Computed values

Experiment gives unstrained SrO (Fm-3m) a volume of 17.18 Å³/atom (diffraction). We ran SCAN on rock-salt strontium oxide (Fm$\bar{3}$m, No. 225) (+1% equibiaxial strain in (110)) and found that its mean atomic volume is 17.4 Å³/atom.